Computed values

Task: estimate the DFT-LDA result for MnCdPI (#8).
Answer: density of states within about 0.4 eV of the Fermi level 0.409 states/eV per atom and largest spin moment on one atom 3.506 μB

Q: What does DFT (PBE) give for hexagonal copper(II) sulfide (+2.4% uniaxial strain along [0001])?
A: The density of states within about 0.4 eV of the Fermi level is 0.319 states/eV per atom, the energy relative to the unstrained cell is 4.207 meV/atom and the uniaxial stress, positive in tension is 3.305 GPa.

Q: What does PW91 give for Sn3C2Ge (#36)?
A: The density of states within about 0.4 eV of the Fermi level is 0.277 states/eV per atom.

Q: What does r2SCAN meta-GGA give for IrCo (#129) (P4/nmm order with 17% unlike pairs)?
A: The density of states within about 0.4 eV of the Fermi level is 1.030 states/eV per atom, the spin polarisation near the Fermi level is -41.29 % and the largest spin moment on one atom is 2.006 μB.

Q: What does rVV10 give for Hf2Zr4C3N3 (Cm)?
A: The density of states within about 0.4 eV of the Fermi level is 0.258 states/eV per atom.

Q: What does DFT (PBEsol) give for CoGe2 (Cmce)?
A: The density of states within about 0.4 eV of the Fermi level is 0.445 states/eV per atom.

Task: estimate the GFN1-xTB (tight binding) result for MoW2NbS8 (#25).
Answer: density of states within about 0.4 eV of the Fermi level 0.297 states/eV per atom

Task: estimate the vdW-DF-cx result for Sn2Si4C3Ge3 (#156) (at 2 GPa).
Answer: density of states within about 0.4 eV of the Fermi level 0.265 states/eV per atom

Q: What does DFT-LDA give for PtCoRu2Si8 (#166)?
A: The density of states within about 0.4 eV of the Fermi level is 0.417 states/eV per atom.

Task: estimate the DFT (PBE) result for BiLi4Ag2Sb (#129).
Answer: density of states within about 0.4 eV of the Fermi level 0.175 states/eV per atom

Q: What does DFT (PBEsol) give for a sheet of TiTe2?
A: The density of states within about 0.4 eV of the Fermi level is 0.491 states/eV per atom.

Q: What does DFT (PBE) give for Ti4NbZr3Si8 (#25) (+2.4% biaxial strain in the (010) plane, other dimensions held)?
A: The density of states within about 0.4 eV of the Fermi level is 0.614 states/eV per atom, the energy relative to the unstrained cell is 13.06 meV/atom and the mean in-plane stress, positive in tension is 5.357 GPa.

Q: What does WC give for TiTa3Si8 (#21) (+2.4% uniaxial strain along [010])?
A: The density of states within about 0.4 eV of the Fermi level is 0.315 states/eV per atom, the energy relative to the unstrained cell is 7.729 meV/atom and the uniaxial stress, positive in tension is 7.198 GPa.

Q: What does DFT (PBEsol) give for Nb2HfPb3O9 (#65) (+1% biaxial strain in the (001) plane, other dimensions held)?
A: The density of states within about 0.4 eV of the Fermi level is 0.318 states/eV per atom, the energy relative to the unstrained cell is 3.408 meV/atom and the mean in-plane stress, positive in tension is 4.281 GPa.

Q: What does DFT (PBEsol) give for Ga3N2P (#186) (at 6 GPa)?
A: The density of states within about 0.4 eV of the Fermi level is 0.067 states/eV per atom.

Task: estimate the DFT (PBE) result for Sn4Rh6YLa (#191) (remark: doubtful).
Answer: density of states within about 0.4 eV of the Fermi level 0.379 states/eV per atom

Task: estimate the DFT (PBE) result for Al8C3N4 (#166) (at 2.5 GPa).
Answer: density of states within about 0.4 eV of the Fermi level 0.095 states/eV per atom

Task: estimate the DFT-LDA result for VGaGe2 (#156).
Answer: density of states within about 0.4 eV of the Fermi level 0.723 states/eV per atom and largest spin moment on one atom 0.000 μB

Q: What does r2SCAN meta-GGA give for TiMoN2 (P-6) (+4.5% biaxial strain in the (0001) plane)?
A: The density of states within about 0.4 eV of the Fermi level is 0.184 states/eV per atom.

Q: What does LAK give for NbZrHf2O8 (#38) (+1% biaxial strain in the (010) plane) (remark: doubtful: the average over energy may be far from the value at the Fermi level itself, and can even change the other way)?
A: The density of states within about 0.4 eV of the Fermi level is 0.302 states/eV per atom.

Task: estimate the DFT (PBEsol) result for Sn2Li7 (#65) (+1.5% uniaxial strain along [010]).
Answer: density of states within about 0.4 eV of the Fermi level 0.166 states/eV per atom, energy relative to the unstrained cell 0.528 meV/atom and uniaxial stress, positive in tension 0.888 GPa

Task: estimate the PBE+D3(BJ) result for SnReS2Se2 (P3m1).
Answer: density of states within about 0.4 eV of the Fermi level 0.474 states/eV per atom

Q: What does DFT (PBE) give for CrTiCN (Cm) (+1.2% shear strain between [001] and [010])?
A: The density of states within about 0.4 eV of the Fermi level is 0.315 states/eV per atom and the largest spin moment on one atom is 1.889 μB.

Q: What does AM05 give for C14 Fe2Ti (-4.5% biaxial strain in the (0001) plane, other dimensions held)?
A: The density of states within about 0.4 eV of the Fermi level is 1.205 states/eV per atom, the spin polarisation near the Fermi level is -2.31 % and the largest spin moment on one atom is 0.582 μB.
In experiments on Fe2Ti (P63/mmc), the ordered moment is 1.4 μB (for Fe, the largest, on the 6h site, at 4 K).

Q: What does GFN1-xTB (tight binding) give for Nb2W2Se7Te (Cm)?
A: The density of states within about 0.4 eV of the Fermi level is 0.551 states/eV per atom.

Task: estimate the DFT (PBE) result for Cu9NiPt2 (#123) (-3% biaxial strain in the (110) plane) (remark: doubtful).
Answer: density of states within about 0.4 eV of the Fermi level 0.429 states/eV per atom

Task: estimate the DFT (PBE) result for TiHf3Si8 (#21) (+2% biaxial strain in the (001) plane).
Answer: density of states within about 0.4 eV of the Fermi level 0.347 states/eV per atom, energy relative to the unstrained cell 12.86 meV/atom and mean in-plane stress, positive in tension 6.322 GPa

Q: What does DFT (PBEsol) give for Si6CGe5 (#156) (at 4 GPa)?
A: The density of states within about 0.4 eV of the Fermi level is 0.087 states/eV per atom.

Q: What does DFT (PBE) give for NiCu2S3 (#187) (on the lattice of Cu2NiSe3)?
A: The density of states within about 0.4 eV of the Fermi level is 0.691 states/eV per atom, the spin polarisation near the Fermi level is -32.51 % and the largest spin moment on one atom is 0.791 μB.

Q: What does DFT (PBE) give for scheelite-type potassium perruthenate (+1.5% biaxial strain in the (110) plane) (remark: doubtful: the average over energy may be far from the value at the Fermi level itself, and can even change the other way)?
A: The density of states within about 0.4 eV of the Fermi level is 0.541 states/eV per atom and the spin polarisation near the Fermi level is 54.75 %.

Task: estimate the PW91 result for PtIr5W6 (#25) (at 10 GPa).
Answer: density of states within about 0.4 eV of the Fermi level 0.572 states/eV per atom

Q: What does DFT (PBEsol) give for Cu5In3O4 (#12) (remark: doubtful: the average over energy may be far from the value at the Fermi level itself, and can even change the other way)?
A: The density of states within about 0.4 eV of the Fermi level is 0.179 states/eV per atom.